Calculated properties

## Pb2HfZrO6 (space group R-3)
HSE06 results
theoretical energy band gap: 3.8 eV

## CaF2-type PtAl2, Ag_{Pt}, 1/8 substitution
LDA results
mean density of states in a window of roughly ±0.4 eV centred on E_F: 0.382 states/eV per atom

## Mg2In3MnS8 (space group R-3m), neutral S interstitial, 28-atom cell, from the pure elements
PBEsol results
ΔE_f: 0.9 eV

## UNi2Sn (space group Fm-3m)
PBEsol results
unit-cell parameter a: 6.379 Å
D_calc: 12.13 g cm⁻³
average nearest-neighbour interatomic distance: 2.762 Å
minimum atomic pair distance r_min: 2.762 Å
experimental value: a = 6.485 Å (diffraction)

## Ni2Cu (space group C2/c), (001) facet, thickness t = 8.1 Å
PBEsol results
surface energy per unit area: 2.0 J/m²

## CaAuZn3 (space group I4mm)
PBEsol results
bulk modulus B: 71 GPa

## HfNiAuAl (space group P-3m1)
PBEsol results
average volume per atom: 16 Å³ per atom

## Ca2PbSnO6 (space group P2_1/c), (010) facet, thickness t = 8.7 Å
HSE06 results
surface energy per unit area: 1.2 J/m²

## MoSeTe (space group P-3m1), neutral Te_{Se} (site 1 of 2), 36-site supercell, all Δμ = 0 relative to the elemental phases
HSE06 results
remark: doubtful: it includes the strain energy of another functional's geometry
ΔE_f: 0.5 eV

## Cu3TaSSe3 (space group R3m)
mBJ results
harmonic mean of the directional hole effective masses: 0.782 m_e

## CaIr2RhAl4 (space group R-3m), (10-10) surface, 4.9 Å film
r2SCAN results
surface energy per unit area: 1.7 J/m²

## BaSrRhO3 (space group C2/m), (100) facet, thickness t = 13.0 Å
r2SCAN results
average nearest-neighbour interatomic distance: 2.214 Å
distance between the top and bottom atomic planes of the slab: 10.77 Å
minimum atomic pair distance r_min: 1.931 Å

## orthorhombic KNbO3, Ir_{Nb}, 1/6 substitution
r2SCAN results
total spin magnetic moment of the cell: 2 μB
maximum local spin moment: 0.830 μB

## YB4 (space group P4/mbm)
optB88-vdW results
mean density of states in a window of roughly ±0.4 eV centred on E_F: 0.117 states/eV per atom

## CoNi3Al4 (space group Pmmm), Li_{Ni} (site 2 of 2), 1/12 substitution
TM results
degree of spin polarisation around E_F: 0.73 %
maximum local spin moment: 0.483 μB

## CsNa2TaS4 (space group I-42m), (100) surface, 3.6 Å film
HSE06 results
electron affinity χ: 2.9 eV

## Co3NiAg2Al6 (space group I4mm)
HISS results
remark: doubtful
energy relative to the composition-weighted average of Co2AgAl3 and Ni2AgAl3 in their P4/mmm forms: -113.9 meV/atom

## SrMgPt2Si2 (space group P-3m1), neutral V_{Sr}, 54-atom supercell
r2SCAN results
average nearest-neighbor outward relaxation at the defect site: 0.013 Å
largest host-atom relaxation distance: 0.085 Å

## Ti5MnIr6 (space group Immm), vanadium substitutional on Ti (next to 8 Ir), 1/10 substitution
r2SCAN results
mean density of states in a window of roughly ±0.4 eV centred on E_F: 0.623 states/eV per atom
degree of spin polarisation around E_F: -11.38 %
total spin magnetic moment of the cell: 5.817 μB
maximum local spin moment: 3.833 μB

## Rb3BiF6 (space group R3), neutral V_{Rb} (site 3 of 3), 30-atom supercell
r²SCAN+rVV10 results
theoretical largest E_g near the Fermi energy: 4.692 eV
theoretical ε(lowest unoccupied) − ε(highest occupied): 0.469 eV

## Co4Ru3Ni (space group P-4m2)
r2SCAN results
remark: doubtful
average volume per atom: 12 Å³ per atom

## PtAg3 (space group Pm-3m), Cu substituting for Ag, 1 in 24
r²SCAN+SOC results
remark: doubtful: it includes the strain energy of another functional's geometry
substitutional energy: 0.2 eV

## TiTa8 (space group I4/mmm), (110) facet, thickness t = 13.9 Å
SOGGA results
workfunction: 4.8 eV

## IrCoPtAl (space group P4mm)
HSE06 results
remark: doubtful: it includes the strain energy of another functional's geometry
formation enthalpy: -0.7 eV per atom